Simulation summary

With PBEsol, we obtain for Li2TiF6 (space group P42/mnm) (-3% biaxial strain in the (001) plane) a volume of 10.2 Å³/atom. Measurements on unstrained Li2TiF6 (P42/mnm) find a volume of 10.64 Å³/atom (diffraction).
With PET-OMat-S (machine-learned potential), we obtain for IrNiGe2 (space group #31) (biaxially strained by +2% in the (001) plane) a volume of 15.2 Å³/atom.
Calculations on GeSi2 (space group I-4m2) (+1% biaxial strain in the (001) plane) with SCAN yield a volume of 21.1 Å³/atom.
Calculations on W2V2S3Se5 (space group #6) with PBE+D3(BJ) yield a volume of 18.5 Å³/atom.
Calculations on copper dialuminide (space group #65) with PET-MAD-S 1.6 (machine-learned potential) yield a volume of 14.1 Å³/atom. As measured, CuAl2 (I4/mcm) has a volume of 14.96 Å³/atom (diffraction).
Calculations on ordered Ge0.75Si0.25 (space group #115) (under uniaxial strain of -1.5% in the [100] direction) with PBE yield a volume of 22.8 Å³/atom.
Calculations on Al3Sn (space group Pm-3n) with PBEsol yield a volume of 19.6 Å³/atom.
With MACE-MPA-0 (machine-learned potential), we obtain for HfGe3O8 (space group Immm) a volume of 10.5 Å³/atom.
With PET-OMat-S (machine-learned potential), we obtain for fcc cobalt metal (biaxially strained by -2.4% in the (001) plane) a volume of 10.6 Å³/atom. Experimentally, unstrained Co (Fm-3m) has a volume of 11.13 Å³/atom (291 K, diffraction).
With PET-OMAD-S+D3(BJ) (machine-learned potential), we obtain for HfZr2TiO8 (space group Cmm2) (-1.5% biaxial strain in the (001) plane) a volume of 11.6 Å³/atom.
With MACE-MPA-0+D3(BJ) (machine-learned potential), we obtain for wurtzite copper monoiodide (under uniaxial strain of -0.8% in the [0001] direction) a volume of 26.5 Å³/atom. In the lab, unstrained CuI (P63mc) shows a volume of 28.51 Å³/atom (diffraction).
With PET-MAD-S 1.6 (machine-learned potential), we obtain for Ba2SrSO6 (space group Fm-3m) a volume of 13.6 Å³/atom.
Calculations on Ca2CoO2Cl2 (space group #139) with PBEsol yield a volume of 15.5 Å³/atom.
Calculations on Nb6CN2 (space group #149) with PET-MAD-S 1.6 (machine-learned potential) yield a volume of 13.7 Å³/atom.
Calculations on ordered InAs0.75P0.25 (space group #215) (under uniaxial strain of +1.5% in the [001] direction) with GFN1-xTB (tight binding) yield a volume of 27.7 Å³/atom.
Calculations on Ni7Ge2Si2 (space group #156) with LDA yield a volume of 11.3 Å³/atom.
With r2SCAN, we obtain for PbTiO2S (space group #123) a volume of 15.3 Å³/atom.
Calculations on carborundum (space group #8) (under uniaxial strain of +0.8% in the [010] direction) with GFN1-xTB (tight binding) yield a volume of 11.7 Å³/atom. Experiment gives unstrained SiC (R3m) a volume of 10.33 Å³/atom (diffraction).
With PET-MAD-S 1.6+D3(BJ) (machine-learned potential), we obtain for rutile hafnium(IV) oxide (space group #136) (biaxially strained by -1% in the (001) plane) a volume of 12.3 Å³/atom. In experiments on unstrained HfO2 (P21/c), the volume is 11.53 Å³/atom (diffraction).
With PBE+D3(BJ), we obtain for ordered Sb2Se1.5S1.5 (space group #31) (biaxially strained by -1.6% in the (010) plane) a volume of 24.7 Å³/atom.
With r2SCAN, we obtain for ordered W0.5Mo0.5 (space group #67) a volume of 15.8 Å³/atom.
Calculations on TaSiC2 (space group #156) (biaxially strained by +0.5% in the (0001) plane) with PET-OMAD-S (machine-learned potential) yield a volume of 12.3 Å³/atom.
Calculations on ZrPtSi2 (space group #26) (under uniaxial strain of +1% in the [010] direction) with PET-OMAD-S (machine-learned potential) yield a volume of 16.3 Å³/atom.
With PET-MAD-S 1.6 (machine-learned potential), we obtain for Cd4SSe2Te (space group Pm) a volume of 29.4 Å³/atom.